Computed values

- Na3Mn2Sn2S8 (space group P2): DFT (PBE) formation energy from the elements -0.69 eV atom⁻¹
- CsBiF6 (space group R-3): r2SCAN meta-GGA formation energy from the elements -2.41 eV atom⁻¹
- Li3Fe2O5 (space group C2/m): r²SCAN+U formation energy from the elements -1.88 eV atom⁻¹
- tetragonal LaOF (space group P4/nmm): r²SCAN+rVV10 formation energy from the elements -4.11 eV atom⁻¹; vs expt.: LaOF (R-3m): formation enthalpy -1211 kJ/mol, or -4.184 eV/atom (powder, 298 K, oxide melt drop solution calorimetry)
- CoWO4·H2O (space group C2/c): r²SCAN+U formation energy from the elements -1.63 eV atom⁻¹
- SbAsTe3 (space group R3m): r²SCAN+D4 formation energy from the elements -0.05 eV atom⁻¹
- Mg5NiMnO8 (space group Immm): r²SCAN+rVV10 formation energy from the elements -2.63 eV atom⁻¹
- La2YZr2Si4 (space group Pc): r2SCAN meta-GGA formation energy from the elements -0.83 eV atom⁻¹
- OsO2 (space group Pnma): r2SCAN meta-GGA formation energy from the elements -0.93 eV atom⁻¹; vs expt.: OsO2 (tetragonal, P42/mnm): formation enthalpy -294.6 kJ/mol, or -1.018 eV/atom (298 K)
- Li2Pt3S4 (space group Immm): r2SCAN meta-GGA formation energy from the elements -0.82 eV atom⁻¹
- CsSn2BS6 (space group P1): r2SCAN meta-GGA formation energy from the elements -0.69 eV atom⁻¹
- NaFeO2 (space group Pna21): DFT (PBE) formation energy from the elements -1.53 eV atom⁻¹; vs expt.: formation enthalpy -698.3 kJ/mol (orthorhombic, 298 K)
- Rb2CdFeF6 (space group Immm): r²SCAN+U formation energy from the elements -2.75 eV atom⁻¹
- ThCr2Si2-type NpCo2Si2: DFT (PBE) formation energy from the elements -0.53 eV atom⁻¹
- PBrCl8 (space group Cm): r²SCAN+D4 formation energy from the elements -0.52 eV atom⁻¹
- Cs2AgSbF6 (space group Fm-3m): r2SCAN meta-GGA formation energy from the elements -2.42 eV atom⁻¹
- La4ThP3S2 (space group I4/mmm): r2SCAN meta-GGA formation energy from the elements -2.08 eV atom⁻¹
- MgBe2H6 (space group I-42d): r2SCAN meta-GGA formation energy from the elements -0.10 eV atom⁻¹
- Ba2NdBiO6 (space group C2/m): DFT (PBE) formation energy from the elements -2.34 eV atom⁻¹
- LiCaCrN3 (space group Cc): r2SCAN meta-GGA formation energy from the elements -0.82 eV atom⁻¹
- CdTiGeO5 (space group C2/c): r2SCAN meta-GGA formation energy from the elements -2.26 eV atom⁻¹
- LiMnN (space group P4_2/mmc): r2SCAN meta-GGA formation energy from the elements -0.49 eV atom⁻¹
- LuAgS2 (space group R-3m): r2SCAN meta-GGA formation energy from the elements -1.48 eV atom⁻¹
- ThUCd6 (space group P-6m2): DFT (PBE) formation energy from the elements 0.05 eV atom⁻¹
- Rb2CrO3 (space group Cmce): r²SCAN+U formation energy from the elements -1.97 eV atom⁻¹
- Ti3Fe9Si4 (space group Pm-3m): DFT (PBE) formation energy from the elements -0.58 eV atom⁻¹
- Hf2Zr2Al3 (space group P6/mmm): r2SCAN meta-GGA formation energy from the elements -0.49 eV atom⁻¹
- NaH4BO4 (space group C2): r2SCAN meta-GGA formation energy from the elements -1.58 eV atom⁻¹; vs expt.: NaH4BO4 (P-1): formation enthalpy -378 kcal/mol (298 K)
- VP2O7 (space group C2): r²SCAN+U formation energy from the elements -2.45 eV atom⁻¹
- Y2NiRh (space group Fm-3m): r2SCAN meta-GGA formation energy from the elements -0.59 eV atom⁻¹
- Dy3Al2 (space group P42/mnm), no spin: DFT (PBE) formation energy from the elements -0.33 eV atom⁻¹
- CsY(SO4)2 (space group P-3): HSE06 hybrid DFT formation energy from the elements -2.21 eV atom⁻¹